Simulation summary

Compound & Space group & Theory & V/N [Å^3/atom] & observed \\
\hline
orthorhombic Pd2GeSi & Pmn21 & PBEsol & 15.2 & - \\
orthorhombic HfTa3Si4 & Pmm2 & PET-OMat-S (machine-learned potential) & 16.6 & - \\
triclinic CsZnBAs2O8 & P-1 & LDA & 14.6 & - \\
tetragonal HfSiSe & P4/nmm & PBE & 19.4 & volume = 18.27 Å³/atom (diffraction) \\